intermetallic Ti3In2(10-11) surface (space group #166), 7.8 Å slab
functional: DFT (PBEsol)
average nearest-neighbour interatomic distance: 2.798 angstrom
geometric slab thickness excluding atomic radii: 6.870 angstrom
minimum interatomic distance: 2.767 angstrom

CuBiS2 (space group R-3m)
functional: DFT (r2SCAN)
average volume per atom: 27.2 Å³/atom
expt.: CuBiS2 (Pnma): volume 21.85 Å³/atom (diffraction)

Hf2Nb2VC5 (space group R-3m), neutral Hf vacancy, 40-atom cell, from the pure elements
functional: hybrid DFT (HSE06)
remark: doubtful: it includes the strain energy of another functional's geometry
defect formation enthalpy ΔH_f: 8.27 eV

monoclinic tungsten diphosphide, Sb_W defect, sublattice concentration 1/12
functional: hybrid DFT (HSE06)
N(E) within ~0.4 eV of E_F: 0.262 states/eV per atom

vanadium aluminum carbide MAX phase, Mg_V defect, sublattice concentration 1/16
functional: hybrid DFT (HSE06)
substitution energy: 2.15 eV

lanthanum yttrium scandium oxide (La2Y2Sc2O9) (space group #8), Y_La⁰ defect (site 1 of 2), 30-site supercell
functional: DD-r2SCANH
theoretical largest gap near E_F: 6.274 eV
theoretical energy gap between occupied and unoccupied states: 6.274 eV

intermetallic MnRh2Ga(110) surface (space group #225), 6.3 Å slab
functional: DFT (LDA)
work function: 4.69 eV

ordered Li4OBr1.5Cl0.5 (space group #38)
functional: DFT (PBEsol)
electron effective mass m*: 0.45 m₀

Pb4SnSe5 (space group C2/m), (100) surface, 12.4 Å film
functional: PET-MAD-S 1.6 (machine-learned potential)
specific surface energy: 0.36 J/m²

magnesium palladium oxide (MgPd3O6) (space group #65), Au_Pd defect (6-fold site), sublattice concentration 1/12
functional: DFT (r2SCAN)
lattice parameter along the a axis: 7.066 angstrom
unit cell dimension b: 9.896 angstrom
cell length c: 3.170 angstrom
average distance from the dopant site to its 6 nearest neighbors: 2.088 angstrom
change in cell volume per atom: 1.131 %

tantalum tin selenide (TaSn4Se10) (space group #164), Bi_Sn defect (site 2 of 2), sublattice concentration 1/12
functional: r2SCAN+D3(BJ)
N(E) within ~0.4 eV of E_F: 0.217 states/eV per atom

Ti8PbSi3N4 (space group R-3m)
functional: DFT (PBEsol)
average volume per atom: 12.9 Å³/atom

Mo2CSi(11-20) surface (space group #187), 8.9 Å slab
functional: MS-B86bl
remark: doubtful: it includes the strain energy of another functional's geometry
specific surface energy: 2.48 J/m²

strontium iridium oxide (Sr3IrO6) (space group #14)
functional: DFT (PBEsol)
remark: not the ground state
largest on-site spin moment: 1.287 μ_B

calcium palladium silicide (Ca2Pd3Si) (space group #166), v_Ca⁰ defect, 24-site supercell
functional: DFT (PBEsol)
N(E) within ~0.4 eV of E_F: 0.334 states/eV per atom

intermetallic HfGa2(100) surface (space group #65), 7.9 Å slab
functional: TM
remark: doubtful: it includes the strain energy of another functional's geometry
specific surface energy: 1.97 J/m²